First-principles data

Compound, Space group, Case, Method, Remark, Result, measured
HfZrS3Te, P2/m, "neutral Hf vacancy (12-fold site), 24-atom cell, from the pure elements", HSE06+D3(BJ), doubtful: it includes the strain energy of another functional's geometry, ΔEf 6.46 eV, -
(100) Mg₂Pd₃As₂ surface, C2/m, 9.5 Å thick film, GGA-PBEsol, doubtful, N(E) within ~0.2 eV of EF 0.498 states/eV per atom, -
(0001) Fe₂Ni₇ surface, P-31m, 12.0 Å thick film, BEEF-vdW, doubtful: it includes the strain energy of another functional's geometry, E_surf 1.81 J/m2, -
(10-10) NbMoSi surface, P-62m, 6.0 Å thick film, GGA-PBEsol, -, work function Φ 4.47 eV, -
HZn2BO4, P21, "Si substituting for B, 25% Si", HSEsol, -, calculated largest Eg near the Fermi energy 2.271 eV; calculated energy of the lowest unoccupied state relative to the highest occupied state 1.789 eV; total spin moment ms of the cell 1 μB; maximum spin magnetic moment on a single atom 0.229 μB, "undoped HZn2BO4 (P21): band gap 5.33 eV (powder, 295 K, diffuse reflectance)"
Sc₂Pt₂Ga, -, "(100) slab, roughly 8 angstroms thick, using the ordered phase's crystallographic axes, outermost gallium atoms replaced by indium", GGA-PBEsol, -, N(E) within ~0.2 eV of EF 0.702 states/eV per atom, -
(010) SrCoTeO₅ surface, C2/c, 9.4 Å thick film, HISS, doubtful: it includes the strain energy of another functional's geometry, E_surf 1.84 J/m2, -
InGa7P6Sb2, Pm, "Sn substituting for Sb (next to 3 Ga and 1 In), 1 in 4", r2SCAN+rVV10, doubtful, substitution energy E_sub 0.81 eV, -
Zn₂In₃AlO₈, R-3m, "neutral Vac(Zn), cell size N_atoms = 28", r²SCAN, -, calculated energy of the lowest unoccupied state relative to the highest occupied state 0.261 eV, -
Ba2Pt, R-3m, "(11-20) surface, 13.5 Å film", r²SCAN, -, average nearest-neighbor distance 3.043 Å; slab thickness d between the centres of the outermost atoms 11.32 Å; shortest nearest-neighbor distance 2.973 Å, -
Sn₃SiS₄Te₄, P1, -, LAK, doubtful: it includes the strain energy of another functional's geometry, enthalpy of formation -0.31 eV per atom, -
PdNiCuGa, I-4m2, -, r²SCAN, -, N(E) within ~0.4 eV of EF 0.325 states/eV per atom, -
SrCa₂O₃, P-3m1, -, GGA-PBEsol, -, Debye temperature from elastic constants 561.6 K, -
(11-20) CoCu surface, R-3m, 5.0 Å thick film, r2SCAN+rVV10, -, E_surf 2.51 J/m2, -
Nb3Ge2, P4/mbm, "neutral Ge-on-Nb antisite (6-fold site), 30-atom cell, Ge-rich", WC, doubtful: it includes the strain energy of another functional's geometry, ΔEf 1.47 eV, -
ZrHf₃TaCo, Imm2, -, SevenNet-0 (machine-learned potential), -, enthalpy of formation -0.09 eV per atom, -
HfOsP, P31m, "Se substituting for P (next to 6 Hf and 3 Os), 1 in 9", SCAN, doubtful: it includes the strain energy of another functional's geometry, substitution energy E_sub 2.05 eV, -
Ge₇S₃SeTe₃, P1, "C(Ge) (site 3 of 7), on 1 of 14 sublattice sites", WC, doubtful: it includes the strain energy of another functional's geometry, substitution energy E_sub 4.14 eV, -
La₅GeSe₄, I4/m, "neutral Ge(Se), cell size N_atoms = 30", GGA-PBEsol, -, N(E) within ~0.4 eV of EF 0.439 states/eV per atom, -
Ba₂Sr₇, P-3m1, -, r²SCAN, -, average volume per atom 57.5 A^3/atom, -
Hf3Zr2VN6, P4mm, "neutral V vacancy, 48-atom cell", PBEsol+DMFT, not the ground state, long-time d-shell moment in the paramagnet (maximum over sites) 2.358 μB; largest instantaneous d-shell magnetic moment 2.674 μB, -
TaO, Pm-3m, "(110) surface, 12.8 Å film", HISS, -, N(E) within ~0.2 eV of EF 0.220 states/eV per atom, -
ScAu₂Zn₂Ga, P-3m1, -, SevenNet-l3i5 (machine-learned potential), -, C11 117.5 GPa; C12 93.78 GPa; C13 63.48 GPa; C33 96.56 GPa; C44 -3.04 GPa, -
Li₂CaThTe₄, P2/m, "neutral Vac(Li) (site 2 of 2), cell size N_atoms = 32", HSE06, -, calculated largest Eg near the Fermi energy 1.508 eV; calculated energy of the lowest unoccupied state relative to the highest occupied state 0.000 eV, -
FePd6Au5, Cmmm, -, r²SCAN, -, N(E) within ~0.4 eV of EF 0.565 states/eV per atom; spin polarisation near the Fermi level -27.49 %; G_VRH 38.52 GPa; Young's modulus E in the Hill approximation 107.4 GPa; maximum spin magnetic moment on a single atom 3.654 μB; Voigt-Reuss-Hill Poisson ratio ν_VRH 0.394, -
FeCo₄Pd₃B₈, P1, -, GGA-PBEsol, -, "N(E) within ~0.4 eV of EF 0.386 states/eV per atom; energy of mixing ΔE_mix (reference states: CoPdB₂ and FeCoB₂, both in space group P21/c) -8.022 meV/atom", -
HfPt₉Sn₂, P4/mmm, "neutral Vac(Pt) (site 2 of 4), cell size N_atoms = 24", HSE06, "doubtful: the average over energy may be far from the value at the Fermi level itself, and can even change the other way", N(E) within ~0.4 eV of EF 0.229 states/eV per atom, -
(100) BaAgSn surface, P4/nmm, 12.2 Å thick film, HSE06, -, calculated energy gap 0.00 eV, -
palmierite-type K₂PbMo₂O₈, -, -, DD-PBE0, -, calculated energy gap 5.63 eV, -
HfRh₄Zn₂Si, P4/mmm, "Al(Si), on 1 of 4 sublattice sites", optPBE-vdW, -, N(E) within ~0.4 eV of EF 0.238 states/eV per atom, -
(001) VGa₂Al₈ surface, P-1, 13.9 Å thick film, GGA-PBEsol, -, N(E) within ~0.2 eV of EF 0.562 states/eV per atom, -
LaZnAl₂Si, I4mm, "Hf(La), on 1 of 9 sublattice sites", HSE06, -, N(E) within ~0.4 eV of EF 0.400 states/eV per atom, -